Compound  Symmetry  System  measured  Method  Volume [Å³ per atom]
TaAu$_2$Cu  P4/mmm, tetragonal  -  -  HSE06  16.0
Rb₂NaRhF₆  Fm3̄m  -  volume 15.31 Å³/atom (diffraction)  PBEsol  15.2
HgMgZnS$_2$Se  Pm, monoclinic  -  -  MACE-MPA-0+D3(BJ) (machine-learned potential)  23.6
YAuSe2  R-3m  -  -  WC  29.6
NbRuPdCu  Pmmm, orthorhombic  -  -  vdW-DF2  15.8
InBSb$_2$  P$\bar{4}$m2, tetragonal  -2% [100] uniaxial strain  -  HSE06  25.2
Al$_2$O$_3$  P6$_3$/mmc, hexagonal  P = 4 GPa  Al2O3 (R-3c) at ambient pressure: volume 8.48 Å³/atom (diffraction)  rigid-ion Morse (force field)  8.6
Nb3In  P4/mmm  -  Nb3In (Pm-3n): volume 18.64 Å³/atom (diffraction)  PBEsol  18.3
MoO$_3$  P6$_3$, hexagonal  -  MoO3 (Pnma): volume 12.69 Å³/atom (diffraction)  HSE06  12.3
PdAg  Pm-3m  -  -  r2SCAN  16.2
La$_2$PdIrAl$_4$  Amm2, orthorhombic  -  -  r2SCAN  21.3
CsCdTlCl$_6$  P312, trigonal  -1.5% isotropic strain within the (0001) plane  -  r2SCAN  34.6
HfZr$_2$GeO$_8$  I$\bar{4}$2m, tetragonal  -  -  r2SCAN  10.9
Zr$_4$RuAlC$_2$  P$\bar{6}$m2, hexagonal  -  -  LDA  15.8
Pt$_3$Pd  Cmmm, orthorhombic  -  -  r2SCAN  15.2
Ag$_2$InAlO$_4$  P$\bar{3}$m1, trigonal  -  -  PBEsol  12.7
rock-salt TiC  Fm$\bar{3}$m, cubic  +0.5% [110] uniaxial strain  unstrained TiC (Fm-3m): volume 10.13 Å³/atom (diffraction)  r2SCAN  10.2
NbOClBr$_2$  C2, monoclinic  -  -  rVV10  25.1
AgNO$_3$  R$\bar{3}$c, rhombohedral  -  AgNO3 (Pbca): volume 12.97 Å³/atom (diffraction)  PBEsol+U  12.8
HfTi$_3$N$_2$  Imma, orthorhombic  -  -  HSE12+SOC  12.9
BaSrFe2O6  Fm-3m  -  -  PET-OMat-S (machine-learned potential)  12.5
Sr$_2$GeO$_4$  P2$_1$/m, monoclinic  P = 4 GPa  -  PBEsol  14.6
Ba$_6$In$_4$AsP$_7$  P1, triclinic  -  -  PBEsol  29.5
BeZn$_4$S$_5$  I$\bar{4}$m2, tetragonal  -  -  PBEsol  18.1
Rb$_2$CaMgAs$_2$  P$\bar{4}$m2, tetragonal  -  -  r2SCAN  31.7
SnSi$_5$C$_6$  P31m, trigonal  -  -  PBEsol  11.1
RuAl$_5$  P$\bar{3}$m1, trigonal  -  -  LDA  15.1
LuSbO$_4$  P2$_1$/c, monoclinic  -  -  MACE-MPA-0 (machine-learned potential)  12.9
CdZn2HgSeTe3  Cm  +1% biaxial strain in the (001) plane  -  r2SCAN+D3(BJ)  29.9
Ta$_2$Ni  Fmmm, orthorhombic  -  Ta2Ni (I4/mcm): volume 15.69 Å³/atom (diffraction)  rVV10  16.1
MoRhAg  Imm2, orthorhombic  -  -  r2SCAN-L  15.5
MgLaRu$_2$Ge$_2$  P4mm, tetragonal  -  -  r2SCAN  20.0